Crystal  Space group  System  expt.  Method  Remark  Volume [Å³ per atom]
GaAlAsSb  Pmm2, #25  (001) biaxial strain, ε = -2.4%  -  rSCAN  -  25.2
LiCuInAlSe₄  I-4, #82  -  -  PET-OMat-S (machine-learned potential)  -  24.3
BeZnTe₂  R3m, #160  (0001) biaxial strain, ε = +1.5%  -  PBEsol  -  25.6
NbAl2  P6/mmm  -  -  HISS+SOC  -  16.0
chalcopyrite copper indium sulfide  -  at 1.5 GPa  CuInS2 (I-42d) at ambient pressure: volume = 21.04 Å³/atom (diffraction)  PET-MAD-S 1.6 (machine-learned potential)  -  20.8
Mo₂Ru  Fd-3m, #227  -  -  PBEsol  -  15.2
RbIrSe₂  R3m, #160  -  -  PBEsol  -  23.6
LaPdZnSi2  I-4m2  -  -  HSE06  -  18.2
Ti₄C₂PSe  P-6m2, #187  -  -  r2SCAN  -  13.0
RuPb₂  I4/mcm, #140  at 1.5 GPa  -  PET-MAD-S 1.6 (machine-learned potential)  -  21.7
ordered Cs₁.₅Rb₀.₅Se  P-4m2, #115  at 0.5 GPa  -  LDA  -  42.3
fcc Ir  Fm-3m  -  volume = 14.15 Å³/atom (diffraction)  vdW-DF2  -  15.8
CdHgZn₂Te₄  Cm, #8  -  -  PET-OMat-S (machine-learned potential)  -  33.0
RbLiS  F-43m  -  RbLiS (P4/nmm): volume = 23.67 Å³/atom (diffraction)  PET-MAD-S 1.6 (machine-learned potential)  -  29.9
NaLi2MoF6  R-3  -  -  PBEsol  -  12.0
CdSnZn₂Te₄  I-4, #82  -  -  r²SCAN+rVV10+SOC  -  33.4
Zn₂GeSiP₄  I-4, #82  -  -  PBEsol  -  19.2
AsNS₂F₆  C2/m, #12  at 0.5 GPa  -  rVV10  -  15.2
Rb₂Zn₂OS₂  C2/m, #12  -  -  LDA  -  20.6
BaNiSi₂  R3m, #160  -  -  r²SCAN+rVV10  -  20.5
Ca₄ZnO₅  I4, #79  -  -  vdW-DF-cx  -  13.0
silver lanthanum molybdate  I-4, #82  -  -  PBEsol  -  13.6
CaLaAuCu  F-43m, #216  -  -  LDA  -  22.6
γ-indium sulfide  -  -  In2S3 (R-3c): volume = 21.83 Å³/atom (diffraction)  r2SCAN  -  23.6
Cs2MgPbTe4  I-42m  -  -  PBEsol+D3  -  36.7
ordered W₀.₅Mo₀.₅Ge₂  P4/mmm, #123  -  -  HISS  -  14.7
NiCuSb₂  P-3m1, #164  (11-20) biaxial strain, ε = +2%  unstrained NiCuSb2 (P-3m1): volume = 18.26 Å³/atom (diffraction)  r2SCAN  -  18.7
CaGa₂Te₄  P-42m, #111  -  -  PBEsol  -  35.8
Ta₈Al  I4/mmm, #139  -  -  BEEF-vdW  -  18.1
scandium digermanide  Cmcm, #63  (001) biaxial strain, ε = +2%  -  mBEEF  -  18.8
ordered Ba₀.₅Ca₀.₅Se₃  Amm2, #38  -  -  PBEsol+D3(BJ)  -  27.4
MnIn  Pm-3m, #221  -  -  HISS  not the ground state  21.3